Computed values

Experimentally, TiH2 (tetragonal, I4/mmm) at ambient pressure has a density of 3.9 g/cm³. Experimentally, TiH2 (ε, face-centred tetragonal, I4/mmm) at ambient pressure has a = 4.44 Å (face-centred tetragonal cell, cathodically formed hydride layer). tetragonal titanium hydride (at a pressure of 3 GPa) was studied in DFT-PBEsol, where its cell parameter a equals 3.163 angstrom, its lattice parameter c equals 4.093 angstrom, its ρ equals 4.046 g/cm3, its average nearest-neighbor distance equals 1.884 angstrom, its min. H–1NN distance equals 1.884 angstrom and its longest H–X distance (X = first-shell neighbor) equals 2.236 angstrom.
As measured, La2O3 (P-3m1) at ambient pressure has a = 3.938 Å and a density of 6.51 g/cm³ (theoretical full density). Within DFT-PBEsol, hexagonal La2O3 [P-3m1] (at 7.5 GPa) is found to have a cell parameter a of 3.869 angstrom, a lattice parameter c of 5.802 angstrom, a ρ of 7.192 g/cm3, an average nearest-neighbor distance of 2.385 angstrom, a min. La–1NN distance of 2.323 angstrom and a longest La–X distance (X = first-shell neighbor) of 2.634 angstrom.
Within DFT-PBEsol, InGaAlN3 [P3m1] (-2.4% biaxial strain in the (0001) plane) is found to have a cell parameter a of 3.181 angstrom, a lattice parameter c of 8.158 angstrom, a ρ of 5.890 g/cm3, an average nearest-neighbor distance of 1.929 angstrom, a min. In–1NN distance of 2.065 angstrom and a longest In–X distance (X = first-shell neighbor) of 2.162 angstrom.
In the lab, InN (P63mc) at ambient pressure shows a = 3.533, c = 5.693 Å (300 K). In the lab, InN (hexagonal, P63mc) at ambient pressure shows a density of 6.88 g/cm³ (298 K). wurtzite InN [P63mc] (at 5 GPa) was studied in DFT-PBEsol, where its cell parameter a equals 3.493 angstrom, its lattice parameter c equals 5.635 angstrom, its ρ equals 7.186 g/cm3, its average nearest-neighbor distance equals 2.128 angstrom, its min. In–1NN distance equals 2.128 angstrom and its longest In–X distance (X = first-shell neighbor) equals 2.137 angstrom.
Measurements on Ge (Fd-3m) find a = 5.65 Å (diamond, 290 K) and a density of 5.32 g/cm³ (diamond, 298 K). germanium was studied in DFT-PBEsol, where its cell parameter a equals 5.671 angstrom, its ρ equals 5.289 g/cm3 and its average nearest-neighbor distance equals 2.456 angstrom.
SnGeO₄ [Cmmm] was studied in DFT-PBEsol, where its cell parameter a equals 6.449 angstrom, its unit-cell edge length b equals 6.561 angstrom, its lattice parameter c equals 3.061 angstrom, its ρ equals 6.548 g/cm3 and its average nearest-neighbor distance equals 1.928 angstrom.
When RbI (NaCl type, Fm-3m) at ambient pressure is measured, the density is 3.55 g/cm³. When RbI (rock salt, Fm-3m) at ambient pressure is measured, a = 7.33 Å (298 K). Within DFT-PBEsol, rock-salt RbI [Fm-3m] (at 2 GPa) is found to have a cell parameter a of 6.991 angstrom, a ρ of 4.128 g/cm3, an average nearest-neighbor distance of 3.496 angstrom, a min. I–1NN distance of 3.496 angstrom, a longest I–X distance (X = first-shell neighbor) of 3.496 angstrom and a relative volume variation of -12.14 %.
Measurements on Al (Fm-3m) find a = 4.049 Å (fcc, powder XRD) and a density of 2.71 g/cm³ (rolled). aluminum was studied in DFT-PBEsol, where its cell parameter a equals 4.014 angstrom, its ρ equals 2.772 g/cm3, its average nearest-neighbor distance equals 2.838 angstrom, its min. Al–1NN distance equals 2.838 angstrom and its longest Al–X distance (X = first-shell neighbor) equals 2.838 angstrom.
Experiment gives SrCl2 (Fm-3m) a = 6.974 Å (fluorite) and a density of 3.052 g/cm³ (fluorite, 300 K, X-ray density). Within DFT-PBEsol, fluorite-type strontium chloride is found to have a cell parameter a of 6.914 angstrom, a ρ of 3.186 g/cm3 and an average nearest-neighbor distance of 2.994 angstrom.
As measured, CsF (Fm-3m) has a = 6.01 Å (cF8) and a density of 4.638 g/cm³. Within DFT-PBEsol, B1 cesium fluoride is found to have a cell parameter a of 5.957 angstrom, a ρ of 4.772 g/cm3, an average nearest-neighbor distance of 2.979 angstrom and a mean interatomic distance between cesium and its 6 nearest neighbouring atoms of 2.979 angstrom.
Within DFT-PBEsol, ScAlN₂ [R3̄m] ((0001)-plane biaxial strain: -1.6%) is found to have a cell parameter a of 2.981 angstrom, a lattice parameter c of 14.76 angstrom, a ρ of 4.382 g/cm3, an average nearest-neighbor distance of 2.089 angstrom, a min. N–1NN distance of 2.061 angstrom and a longest N–X distance (X = first-shell neighbor) of 2.173 angstrom.
In experiments on unstrained CaO (cubic, Fm-3m), a = 4.811 Å. In experiments on unstrained CaO (lime, cubic, Fm-3m), the density is 3.3 g/cm³. Within DFT-PBEsol, rock-salt CaO [Fm-3m] (-0.8% uniaxial strain along [111]) is found to have a cell parameter a of 4.769 angstrom, a ρ of 3.434 g/cm3, an average nearest-neighbor distance of 2.385 angstrom, a min. Ca–1NN distance of 2.385 angstrom, a longest Ca–X distance (X = first-shell neighbor) of 2.385 angstrom and an average transverse strain of 0.186 %.